crystal; symmetry; system; method; remark; result; experiment
IrPdGe (100) surface; P4/nmm, tetragonal; 3.8 Å slab; RPBE; -; electronic DOS in a window of about ±0.2 eV centered on the Fermi energy 0.844 states/eV per atom; -
alpha-tungsten trioxide; P4/ncc, tetragonal; -; DFT-PBEsol; -; V/N 13.6 Å³ per atom; volume 13.74 Å³/atom (diffraction)
Cd3SSe2 (001) surface; Immm, orthorhombic; 17.7 Å slab; DFT-HSE06; -; EA 5.16 eV; -
LaIr3Ge2; P6/mmm, hexagonal; neutral Ge vacancy, calculated in a cell of 36 atoms; DFT-r2SCAN; -; electronic DOS in a window of about ±0.4 eV centered on the Fermi energy 0.387 states/eV per atom; -
Ba2ZrTiO6; P4mm; -; DFT-PBEsol; -; "calculated maximum bandgap in the neighbourhood of the Fermi energy 2.297 eV; calculated energy of the lowest unoccupied state relative to the highest occupied state 2.297 eV"; Ba2ZrTiO6 (alloy, Pm-3m): band gap 3.3 eV (diffuse reflectance)
SrCdF4 (11-20) surface; R-3m, rhombohedral; 5.9 Å slab; PET-MAD-S 1.6 (machine-learned potential); -; specific surface energy 0.65 J/m2; -
CaSnO3; Pnma; (001) surface, 8.4 Å film; DFT-PBE; -; E_vac − E_VBM 6.06 eV; CaSnO3 (Pnma): ionisation energy 8.207 eV (film, 17 nm, in situ UPS)
KYS2 (11-20) surface; R-3m, rhombohedral; 6.1 Å slab; revPBE; doubtful: it includes the strain energy of another functional's geometry; specific surface energy 0.64 J/m2; -